DFT results

Calculations on Sc3As2Se (C2/c) with r2SCAN yield a unit-cell parameter a of 6.719 Å, a b lattice parameter of 11.61 Å, a cell parameter along the c axis of 6.705 Å, a mass density of 4.901 g/cm3, a mean nearest-neighbour distance of 2.706 Å and a lattice angle β of the conventional cell of 109.5 °.
Calculations on a germanium substitutional on tin (Ge(Sn)) in Pd6SnBi2 (Cm) (on 1 of 4 sublattice sites) with r2SCAN yield a unit-cell parameter a of 5.705 Å, a b lattice parameter of 5.706 Å, a cell parameter along the c axis of 10.98 Å, an average of the 12 shortest interatomic distances from the doping site of 2.791 Å and a change in average atomic volume of -0.712 %.
Calculations on a sulfur substitutional on oxygen (S(O)) (4-fold site) in TiTa3O6 (R-3) (on 1 of 24 sublattice sites) with r2SCAN yield a unit-cell parameter a of 7.970 Å, a cell parameter along the c axis of 14.55 Å, an average of the 4 shortest interatomic distances from the doping site of 2.451 Å and a change in average atomic volume of 1.743 %.
With r2SCAN, we obtain for a phosphorus substitutional on selenium (P(Se)) (site 2 of 2) in La8GeSe7 (I4/mmm) (on 1 of 14 sublattice sites) a unit-cell parameter a of 8.673 Å, a cell parameter along the c axis of 12.28 Å, an average of the 6 shortest interatomic distances from the doping site of 2.976 Å and a change in average atomic volume of -0.085 %.
Calculations on Ga substituting for Sc in Sc2ZnO4 (Fd-3m) (1 in 8) with r2SCAN yield a unit-cell parameter a of 8.678 Å, an average of the 6 shortest interatomic distances from the doping site of 2.026 Å and a change in average atomic volume of -1.653 %.
Calculations on Sn substituting for Sb in CoNi2Sb (P4/mmm) (12.5% Sn) with r2SCAN yield a unit-cell parameter a of 3.650 Å, a cell parameter along the c axis of 3.726 Å, an average of the 12 shortest interatomic distances from the doping site of 2.607 Å and a change in average atomic volume of 0.022 %.
Calculations on a vanadium substitutional on tin (10-fold site) in Ni2AuSn4 (R-3m) (on 1 of 16 sublattice sites) with r2SCAN yield a unit-cell parameter a of 4.217 Å, a cell parameter along the c axis of 26.48 Å, an average of the 10 shortest interatomic distances from the doping site of 2.827 Å and a change in average atomic volume of -1.356 %.
Calculations on Ra2SrPtO6 (Fm-3m) with r2SCAN yield a unit-cell parameter a of 8.653 Å, a mass density of 8.518 g/cm3, a mean nearest-neighbour distance of 2.215 Å and a closest atom–atom distance of 1.948 Å.
With r2SCAN, we obtain for a selenium substitutional on arsenic (Se(As)) in Al4N2PAs (P3m1) (on 1 of 4 sublattice sites) a unit-cell parameter a of 3.517 Å, a cell parameter along the c axis of 11.63 Å, an average of the 4 shortest interatomic distances from the doping site of 2.431 Å and a change in average atomic volume of 0.569 %.
With HSE06, we obtain for Tl substituting for In (site 2 of 2) in KYIn2Cl6 (R3) (1 in 6) a unit-cell parameter a of 7.797 Å, a cell parameter along the c axis of 19.56 Å, an average of the 6 shortest interatomic distances from the doping site of 3.271 Å and a change in average atomic volume of 0.086 %.
Calculations on a nitrogen substitutional on carbon (N(C)) in Hf4C2SbTe (P-6m2) (on 1 of 8 sublattice sites) with r2SCAN yield a unit-cell parameter a of 3.484 Å, a cell parameter along the c axis of 13.24 Å, an average of the 6 shortest interatomic distances from the doping site of 2.327 Å and a change in average atomic volume of -0.380 %.
Calculations on As substituting for Se (next to 3 Cd and 1 Mg) in MgCd5S2Se4 (R3) (1 in 8) with HSE06 yield a unit-cell parameter a of 7.400 Å, a cell parameter along the c axis of 20.75 Å, an average of the 4 shortest interatomic distances from the doping site of 2.642 Å and a change in average atomic volume of 0.081 %.
Calculations on Sn4S3Se4Te (Pm) with r2SCAN+D3(BJ) yield a unit-cell parameter a of 6.561 Å, a b lattice parameter of 3.806 Å and a cell parameter along the c axis of 12.55 Å.
With r2SCAN, we obtain for ordered Mg0.75Zn0.25O (R3m) a unit-cell parameter a of 2.968 Å and a cell parameter along the c axis of 59.49 Å.
Calculations on Sr2Co3O5 (Immm) with PBEsol yield a unit-cell parameter a of 3.388 Å, a b lattice parameter of 3.948 Å, a cell parameter along the c axis of 17.84 Å, a mass density of 6.013 g/cm3, a mean nearest-neighbour distance of 2.039 Å and an average bond length from Sr to its 8 closest atoms of 2.609 Å.
Calculations on CoAgCu (P2/m) with r2SCAN yield a unit-cell parameter a of 4.404 Å, a b lattice parameter of 2.708 Å, a cell parameter along the c axis of 6.803 Å, a mass density of 9.525 g/cm3, a mean nearest-neighbour distance of 2.534 Å and an average bond length from Cu to its 11 closest atoms of 2.622 Å.
With r2SCAN, we obtain for Ga substituting for Zn (4-fold site) in Ba2Zn3In2 (C2/m) (1 in 12) a unit-cell parameter a of 12.98 Å, a b lattice parameter of 4.603 Å, a cell parameter along the c axis of 7.189 Å, an average of the 4 shortest interatomic distances from the doping site of 2.674 Å and a change in average atomic volume of 0.154 %.
With PBEsol, we obtain for Eu5Bi3 (P6_3/mcm) a unit-cell parameter a of 9.418 Å and a cell parameter along the c axis of 6.889 Å. Experimentally, it has a = 9.555, c = 7.326 Å (diffraction structure determination).
Calculations on a tungsten substitutional on bismuth (W(Bi)) in Sc5Bi3S (P6_3/mcm) (dopant: W, 16.7%) with r2SCAN yield a unit-cell parameter a of 8.557 Å, a cell parameter along the c axis of 6.293 Å, an average of the 13 shortest interatomic distances from the doping site of 3.194 Å and a change in average atomic volume of -0.970 %.
Calculations on a scandium substitutional on yttrium (Sc(Y)) in YLuO3 (R-3) (on 1 of 6 sublattice sites) with r2SCAN yield a unit-cell parameter a of 5.670 Å, a cell parameter along the c axis of 14.88 Å, an average of the 6 shortest interatomic distances from the doping site of 2.166 Å and a change in average atomic volume of -1.840 %.
Calculations on NbVRu2 (P4/mmm) with r2SCAN yield a unit-cell parameter a of 2.929 Å, a cell parameter along the c axis of 6.800 Å, a mass density of 9.851 g/cm3, a mean nearest-neighbour distance of 2.610 Å and a closest atom–atom distance of 2.533 Å.
Calculations on Nb substituting for W in W2OF8 (C2/m) (1 in 6) with r2SCAN+rVV10 yield a unit-cell parameter a of 5.834 Å, a b lattice parameter of 8.717 Å, a cell parameter along the c axis of 6.536 Å, an average of the 6 shortest interatomic distances from the doping site of 1.960 Å and a change in average atomic volume of -0.178 %.
With r2SCAN, we obtain for a silicon substitutional on arsenic (Si(As)) (site 4 of 4) in Ga7AlP4As4 (P3m1) (on 1 of 12 sublattice sites) a unit-cell parameter a of 3.911 Å, a cell parameter along the c axis of 25.92 Å, an average of the 4 shortest interatomic distances from the doping site of 2.385 Å and a change in average atomic volume of -0.155 %.
Calculations on a gallium substitutional on aluminum (Ga(Al)) in Zr5Cu2Al (C2/m) (on 1 of 4 sublattice sites) with r2SCAN yield a unit-cell parameter a of 6.110 Å, a b lattice parameter of 6.110 Å, a cell parameter along the c axis of 8.697 Å, an average of the 12 shortest interatomic distances from the doping site of 3.074 Å and a change in average atomic volume of -0.286 %.
With r2SCAN, we obtain for a palladium substitutional on nickel (Pd(Ni)) in SrNi2Al9 (P6/mmm) (on 1 of 12 sublattice sites) a unit-cell parameter a of 7.887 Å, a cell parameter along the c axis of 3.928 Å, an average of the 9 shortest interatomic distances from the doping site of 2.543 Å and a change in average atomic volume of 0.771 %.
With HSE06, we obtain for Ca3VN3 (Cmcm) a unit-cell parameter a of 8.480 Å, a b lattice parameter of 10.32 Å, a cell parameter along the c axis of 5.049 Å, a mass density of 3.204 g/cm3, a mean nearest-neighbour distance of 2.067 Å and a closest atom–atom distance of 1.793 Å. In the lab, Ca3VN3 (Cmcm) shows a = 8.544, b = 10.38, c = 5.064 Å (diffraction, on the paper's own axes).
Calculations on W2RuNi (P4/mmm) with r2SCAN yield a unit-cell parameter a of 3.814 Å and a cell parameter along the c axis of 3.819 Å.
Calculations on a scandium substitutional on yttrium (Sc(Y)) in La5Y3Sb8 (R-3m) (on 1 of 6 sublattice sites) with r2SCAN yield a unit-cell parameter a of 9.083 Å, a cell parameter along the c axis of 22.17 Å, an average of the 6 shortest interatomic distances from the doping site of 3.078 Å and a change in average atomic volume of -0.885 %.
Calculations on K3ScCl6 (R-3) with PBEsol yield a unit-cell parameter a of 7.640 Å and a cell parameter along the c axis of 17.69 Å.
Calculations on Sc2Pt3Al (R-3m) with r2SCAN yield a unit-cell parameter a of 5.404 Å and a cell parameter along the c axis of 12.03 Å.
Calculations on Sc3IrO6 (R-3) with r2SCAN yield a unit-cell parameter a of 8.850 Å and a cell parameter along the c axis of 10.37 Å.
Calculations on Al substituting for Ge in Ti2GeO6 (C2/c) (1 in 4) with PBEsol yield a unit-cell parameter a of 11.59 Å, a b lattice parameter of 12.32 Å, a cell parameter along the c axis of 5.913 Å, an average of the 4 shortest interatomic distances from the doping site of 1.754 Å and a change in average atomic volume of 0.822 %.